formula; symmetry; system; functional; remark; result; lab value
trigonal Zr3Te4S2; P3m1; -; DFT-r2SCAN; -; "density 5.27 g/cm³; energy above competing phases 12 meV/atom; cohesive energy 4.86 eV/atom; states at Fermi level 0.11 per eV per atom"; -
tetragonal Sc4LiO5; I4/m; -; r2SCAN+rVV10; -; bulk modulus 180 GPa; -
L21 AlTiCu2; -; -; DFT-r2SCAN; -; phonon-limited resistivity at 300 K along the best direction in r2SCAN, with any correction for spin-orbit coupling 15.46 μΩ cm; -
orthorhombic TiMnSr4O8; Cmmm; -; r2SCAN+U; -; formation energy -3.07 eV per atom; -
Pt3Se4; R-3m; -; r2SCAN+D4; "without scattering by electrons; metallic, and in good metals electrons carry most of the heat; the lattice part leaves out scattering by electrons, so may be too high"; "lattice thermal conductivity along a at 300 K by the Boltzmann equation in r2SCAN 27.20 W/(m K); lattice thermal conductivity along b at 300 K by the Boltzmann equation in r2SCAN 27.20 W/(m K); lattice thermal conductivity along c at 300 K by the Boltzmann equation in r2SCAN 1.80 W/(m K); mean lattice thermal conductivity with one isotope of each element at 300 K by the Boltzmann equation in r2SCAN 19.50 W/(m K); lattice thermal conductivity in r2SCAN with dispersion forces at 300 K in the best direction 27.2 W/(m K)"; -
tetragonal Ta2AlO6; P42/mnm; gap: G0W0; r2SCAN with the gap of VASP's G0W0 from r2SCAN, with independent particles; -; "highest principal long-wave refractive index 2.77; energy of the single oscillator that stands for its dispersion 3.4 eV"; -
monoclinic disodium cyanamide; C2/m; -; DFT-r2SCAN; -; volume 12.8 Å³ per atom; -
cryolite-type Na3CuF6; P21/c; -; Boltzmann equation in r2SCAN+U; -; mean width of the phonons, as a share of their frequency, at 300 K by the Boltzmann equation in r2SCAN+U 9.92 %; -
orthorhombic CoSc3Si2; Pnma; -; DFT-r2SCAN; the magnetic order is undecided; magnetic moment 0.03 μB per atom; -
trigonal CdMgTeS; P3m1; -; AMSET without the carriers' screening of phonons (r2SCAN's bands fitted to HSE06's, with spin-orbit coupling); -; "share of polar phonons in the pure crystal's scattering of holes at 900 K 91 %; ratio of the best axis's peak power factor with holes at 900 K by AMSET to the worst axis's at that doping 74.6; peak power factor with holes at 900 K by AMSET along the best axis 8.3 μW/(cm K²); conductivity with 10¹⁹ holes per cm³ at 900 K by AMSET 17 S/cm; mobility with 10¹⁹ holes per cm³ at 900 K by AMSET 11 cm²/(V s)"; -
hexagonal Ti5BSb3; P63/mcm; -; Eliashberg theory (on r2SCAN's linear response, with PBEsol's spin-orbit correction); -; "Sommerfeld coefficient γ in r2SCAN, with any correction for spin-orbit coupling 8.76 mJ/(mol K²); superconducting temperature by anisotropic Eliashberg theory in r2SCAN, with any correction for spin-orbit coupling 0.0 K; electron-phonon coupling λ 0.20; superconducting temperature by isotropic Eliashberg theory 0.0 K; product of λ and the phonons' mean square energy in r2SCAN, with any correction for spin-orbit coupling 178 meV²; logarithmic mean energy of the phonons that couple in r2SCAN, with any correction for spin-orbit coupling 23.9 meV"; -
orthorhombic Mg2AgF5; Cmcm; -; DFT-r2SCAN; -; bulk modulus 55 GPa; -
L10 CdPd; -; -; DFT-r2SCAN; -; phonon-limited resistivity at 300 K along the best direction 2.21 μΩ cm; -
tetragonal SnMgLaH; P4/nmm; -; DFT-r2SCAN; -; "density 5.49 g/cm³; energy above competing phases -62 meV/atom; cohesive energy 3.54 eV/atom; states at Fermi level 0.04 per eV per atom"; -
hausmannite (manganese(II,III) oxide); -; -; DFT-r2SCAN; -; "density 4.88 g/cm³; energy above competing phases -55 meV/atom; cohesive energy 5.09 eV/atom"; density 4856 kg/m³ (tetragonal, 293 K), cohesive energy 3226.6 kJ/mol (298.15 K, atomisation enthalpy at 298 K)
orthorhombic tin monosulfide; Pnma; temperature: 300; HSE06+D3; -; lattice thermal conductivity along c at 300 K by the Boltzmann equation in HSE06 2.15 W/(m K); thermal conductivity 2.42 W/(m K) (single crystal, 300 K, light flash and DSC)
trigonal Al2CS; P-3m1; -; r2SCAN+rVV10, harmonic; -; "lowest optical phonon at Γ (negative if imaginary) by r2SCAN 96 cm⁻¹; highest phonon at Γ without the LO shift by r2SCAN 882 cm⁻¹; lowest phonon among the waves that double the cell (negative if imaginary) by r2SCAN 21 cm⁻¹; most imaginary phonon (negative, or 0 if there is none) by r2SCAN 0 cm⁻¹; top of the phonon spectrum by r2SCAN 896 cm⁻¹; mean phonon frequency by r2SCAN 407 cm⁻¹"; -
tetragonal Zn3NiTi; P4/nmm; -; r2SCAN, for the best-conducting or the mean polarisation; above a zero of ε1 at 0.95 eV that is too damped to count; energy of the lowest plasmon for the best-conducting or the mean polarisation 14.16 eV; -
cubic MgLu2Te4; Fd-3m; -; DFT-HSE06; -; "lattice thermal conductivity along a at 300 K by the Boltzmann equation in HSE06 3.55 W/(m K); lattice thermal conductivity along b at 300 K by the Boltzmann equation in HSE06 3.55 W/(m K); lattice thermal conductivity along c at 300 K by the Boltzmann equation in HSE06 3.55 W/(m K); free path beyond which half of the heat is carried at 300 K by the Boltzmann equation in HSE06 154.6 nm; mean lattice thermal conductivity with one isotope of each element at 300 K by the Boltzmann equation in HSE06 3.57 W/(m K); share of the heat-carrying phonons' scattering that is by four-phonon collisions at 300 K by the Boltzmann equation in HSE06 12.5 %"; -
orthorhombic SnCaN2; Pna21; -; DFT-HSE06; -; "calculated least direct gap 2.53 eV; density 4.72 g/cm³; energy above competing phases -24 meV/atom"; SnCaN2 (R-3m): band gap 2.3 eV (UV-vis diffuse reflectance)
scheelite strontium tungstate; -; -; AMSET without the carriers' screening of phonons (r2SCAN's bands fitted to HSE06's, with spin-orbit coupling); -; "mobility of electrons at 900 K by AMSET 0.0 cm²/(V s); peak power factor with electrons at 900 K by AMSET 1.3 μW/(cm K²); Seebeck coefficient with 10¹⁹ electrons per cm³ at 900 K by AMSET -597 μV/K; peak figure of merit with electrons at 900 K for an assumed lattice 0.12; mobility of electrons at 900 K by AMSET along the second-best axis 0.0 cm²/(V s); rate at which polar phonons scatter electrons in the pure crystal at 900 K 1278.6 per ps"; -
rhombohedral MgScTiP3O12; R3c; -; r2SCAN+U; -; magnetic moment 0.00 μB per atom; -
orthorhombic AuK2P; Cmcm; -; DFT-r2SCAN; -; "lattice thermal conductivity along a at 300 K by the Boltzmann equation in r2SCAN 1.33 W/(m K); lattice thermal conductivity along b at 300 K by the Boltzmann equation in r2SCAN 1.08 W/(m K); lattice thermal conductivity along c at 300 K by the Boltzmann equation in r2SCAN 1.05 W/(m K); free path beyond which half of the heat is carried at 300 K by the Boltzmann equation in r2SCAN 8.3 nm; mean lattice thermal conductivity with one isotope of each element at 300 K by the Boltzmann equation in r2SCAN 1.15 W/(m K); share of the heat-carrying phonons' scattering that is by four-phonon collisions at 300 K by the Boltzmann equation in r2SCAN 14.6 %"; -
Tb4O4S3; Amm2; -; r2SCANh; 4f levels left out; "calculated least direct gap 3.10 eV; calculated band gap with spin-orbit coupling 3.10 eV"; -